{"compound": "rhombohedral Zn2Cd3Te5", "space_group": "R3m", "method": "Stillinger-Weber (force field)", "V/N [Å^3/atom]": 32}
{"compound": "orthorhombic Pb2AcNaSe3S", "space_group": "Immm", "method": "hybrid DFT (HSE06)", "calculated bandgap energy [eV]": 1.3}
{"compound": "tetragonal SnZrS4", "space_group": "I-4", "method": "GW (G0W0 from HSE06)", "calculated direct band gap [eV]": 3.299}
{"compound": "GdAgO", "space_group": "P4/nmm", "method": "DFT (PBEsol)", "bulk elastic modulus [GPa]": 74}
{"compound": "Zr2S2SeTe", "space_group": "P3m1", "method": "rVV10", "lowest optical phonon frequency at Γ (imaginary shown as negative) [cm⁻¹]": 25.21}
{"compound": "orthorhombic Au2RbCsO4", "space_group": "Amm2", "method": "DFT-LDA", "CBM effective mass [m_0]": 1.45}
{"compound": "AgBC4N4", "space_group": "P-43m", "system": "+1.5% uniaxial strain along [111]", "method": "DFT (PBEsol)", "strain-induced change in total energy [meV/atom]": 0.260, "applied uniaxial stress (σ > 0 for tension) [GPa]": 0.312}
{"compound": "orthorhombic TaSrNO2", "space_group": "Ima2", "method": "hybrid DFT (HSE06)", "V/N [Å^3/atom]": 13}
{"compound": "infinite-layer CuCaO2", "method": "DFT (PBEsol)", "V/N [Å^3/atom]": 11}
{"compound": "hexagonal Zn2C", "space_group": "P6_3/mmc", "method": "hybrid DFT (HSE06)", "calculated bandgap energy [eV]": 0.0}
{"compound": "monoclinic Al3NiCo2", "space_group": "C2/m", "system": "(001) in-plane biaxial strain of -3%", "method": "hybrid DFT (HSE06)", "mean density of states in a window of roughly ±0.2 eV centred on E_F [states/eV per atom]": 0.221, "strain-induced change in total energy [meV/atom]": 20.00, "mean in-plane stress (negative in compression) [GPa]": -9.477}
{"compound": "tetragonal TiAg2MgSe4", "space_group": "I-4", "system": "shear strain of +2.25% between the [110] and [001] directions", "method": "PBEsol+DMFT", "largest long-lived d-shell local moment in the paramagnetic state [Bohr magnetons]": 0.053, "largest instantaneous d-shell magnetic moment [Bohr magnetons]": 1.492}
{"compound": "orthorhombic BaO4I2", "space_group": "Ccce", "method": "DFT (PBEsol)", "harmonic mean of the directional hole effective masses [m_0]": 1.055, "max. Γ phonon freq. (computed cell) [cm⁻¹]": 718.0}
{"compound": "trigonal ZrHf2SeTe5", "space_group": "P3m1", "system": "4 GPa", "method": "SCAN+rVV10", "mean density of states in a window of roughly ±0.2 eV centred on E_F [states/eV per atom]": 0.257}
{"compound": "monoclinic HfSn2GeN4", "space_group": "Cm", "system": "ε_[010] = +3%, uniaxial", "method": "hybrid DFT (HSE06)", "calculated bandgap energy [eV]": 1.9}
{"compound": "tetragonal Al6P2As3Sb", "space_group": "P-4m2", "method": "r2SCAN+D3(BJ)-ATM+SOC", "calculated bandgap energy [eV]": 1.1}
{"compound": "SrLaPt2Ga2", "space_group": "P-3m1", "method": "MACE-MPA-0 (machine-learned potential)", "bulk elastic modulus [GPa]": 62}
{"compound": "BaCdAu2Zn", "space_group": "F222", "method": "DFT (PBEsol)", "remark": "doubtful: it relaxed to a cell whose proportions differ from the given one's by over 8%", "bulk elastic modulus [GPa]": 64}
{"compound": "PbB2HfO6", "space_group": "R-3", "method": "MACE-MPA-0 (machine-learned potential)", "lowest optical phonon frequency at Γ (imaginary shown as negative) [cm⁻¹]": 61.45}
{"compound": "pyrite-type SnO2", "space_group": "Pa-3", "system": "ε_[111] = +1%, uniaxial", "method": "rigid-ion Morse (force field)", "strain-induced change in total energy [meV/atom]": 1.055, "applied uniaxial stress (σ > 0 for tension) [GPa]": 3.043}
{"compound": "hexagonal Zn6ZrSc", "space_group": "P-6m2", "method": "MACE-MPA-0 (machine-learned potential)", "shear modulus (VRH average) [GPa]": 31.25, "Young's modulus E in the Hill approximation [GPa]": 83.08, "elastic tensor component C11 [GPa]": 110.7, "elastic tensor component C12 [GPa]": 73.96, "elastic tensor component C13 [GPa]": 51.71, "elastic tensor component C33 [GPa]": 157.0}
{"compound": "tetragonal Pt2BaB2C", "space_group": "I4/mmm", "method": "PET-OMat-S (machine-learned potential)", "bulk elastic modulus [GPa]": 159}
{"compound": "Mg2NH", "space_group": "R-3m", "method": "DFT-LDA", "V/N [Å^3/atom]": 11}
{"compound": "Fr4ZnSb2", "space_group": "R-3m", "method": "hybrid DFT (HSE06)", "calculated bandgap energy [eV]": 0.9}
{"compound": "monoclinic InCoSi", "space_group": "P2_1/m", "system": "(010) in-plane biaxial strain of +1%", "method": "hybrid DFT (HSE06)", "V/N [Å^3/atom]": 15}
{"compound": "hexagonal Al2CuPt", "space_group": "P-6m2", "method": "hybrid DFT (HSE06)", "mean density of states in a window of roughly ±0.2 eV centred on E_F [states/eV per atom]": 0.241, "shear modulus (VRH average) [GPa]": 51.27, "Young's modulus E in the Hill approximation [GPa]": 136.6, "elastic tensor component C11 [GPa]": 179.2, "elastic tensor component C12 [GPa]": 106.6, "elastic tensor component C13 [GPa]": 100.6}
{"compound": "monoclinic Be2Si2Bi3Sb", "space_group": "C2", "method": "HISS+SOC", "calculated bandgap energy [eV]": 0.5}
{"compound": "hexagonal MgInTi4C2", "space_group": "P-6m2", "method": "PET-MAD-S 1.6 (machine-learned potential)", "enthalpy of formation [eV per atom]": -0.7}
{"compound": "rhombohedral MoNb3S8", "space_group": "R3m", "method": "GFN1-xTB (tight binding)", "remark": "doubtful: it relaxed to a cell whose proportions differ from the given one's by over 8%", "mean density of states in a window of roughly ±0.4 eV centred on E_F [states/eV per atom]": 0.797}
{"compound": "monoclinic GaIn3As3Sb", "space_group": "Pm", "method": "BEEF-vdW", "calculated bandgap energy [eV]": 0.0}
{"compound": "rhombohedral PbAg2SrCl6", "space_group": "R-3", "system": "ε_[1-100] = -1.5%, uniaxial", "method": "hybrid DFT (HSE06)", "lowest optical phonon frequency at Γ (imaginary shown as negative) [cm⁻¹]": 18.76}
{"compound": "ZrNi2Sn", "space_group": "P63/mmc", "method": "DFT (r2SCAN)", "V/N [Å^3/atom]": 16, "expt.": "ZrNi2Sn (Fm-3m): volume 15.45 Å³/atom (diffraction)"}